Calculated properties

FeNi8Cu6 intermetallic (P-3m1) by r²SCAN → G 80 GPa, Young's modulus of elasticity 210 GPa
scandium copper arsenide Sc2CuAs (Cmcm), (101) surface plane by r²SCAN → E_surf 0.94 J m-2
paraelectric SbSI by r2SCAN+rVV10 → V/N 30.1 Å³/atom; vs experiment: volume 29.73 Å³/atom (diffraction)
potassium indium telluride KInTe2 (R3m) by r2SCAN+rVV10 → V/N 38.8 Å³/atom; vs experiment: KInTe2 (I4/mcm): volume 33.78 Å³/atom (296 K, diffraction)
lead magnesium oxide PbMg39O40 (P-1) by the study of doping limits (r2SCAN, against HSE06's band edges) → p-type pinning level E_pin − E_VBM -0.82 eV, n-type doping limit below the CBM 4.27 eV
Zn3B2O6 (R-3c) by HSE → net magnetization 0.00 μB/atom
niobium chromium carbide Nb15CrC16 (Im-3m) by r²SCAN → calculated electronic band gap 0.00 eV
palladium platinum sulfide PdPtS4 (P21/c) by HSE → calculated electronic band gap 1.19 eV
BaHfN2 (P4/nmm), (001) surface by r2SCAN+rVV10 → E_surf 0.73 J m-2
strontium niobium oxide SrNb2O3 (I4/mmm), (001) surface plane by r²SCAN → workfunction 1.72 eV
TaTeS (P-3m1) by optB86b-vdW → E_form -0.69 eV/atom
gold titanium nitride Au2Ti4N3 (P-3m1) by r²SCAN → E_form -1.43 eV/atom
Zr2W3Re intermetallic (P63/mmc) by r²SCAN → net magnetization 0.00 μB/atom
(001) Ni14Nb2Ta2TiTe surface (I4mm), non-spin-polarized by r²SCAN → E_surf 0.81 J m-2
K2Th2Se5 (Cmc21), (021) surface by r²SCAN → E_surf 0.45 J m-2
TcGa7ZnAg7Te4S12 (P1) by r²SCAN → density 5.07 g/cc, energy relative to competing phases 113 meV/atom, atomisation energy per atom 3.36 eV/atom